Simulation summary

Compound & Symmetry & Case & Theory & Remark & Result & measured \\
\hline
InB2N2P & P3m1, No. 156 & - & MACE-MPA-0 (machine-learned potential) & without LO-TO splitting & highest-frequency Γ mode without LO–TO splitting 1060 cm⁻¹ & - \\
Ba3ZrSn2O9 & Cmmm, No. 65 & - & MACE-MPA-0 (machine-learned potential) & - & arithmetic mean of the Voigt and Reuss shear moduli 82.35 GPa; VRH Young's modulus 205.6 GPa & - \\
Li8GeO6 & P63cm, No. 185 & uniaxial [1-100] strain of +1.5% & LDA & - & average volume per atom 8.9 Å³ per atom & unstrained Li8GeO6 (P63cm): volume = 9.37 Å³/atom (diffraction) \\
Ni3Cu4 & C2/m, No. 12 & uniaxial strain ∥ [010]: +1.5%, transverse dimensions constant & PBE & - & largest on-site spin moment 0.201 μ_B & - \\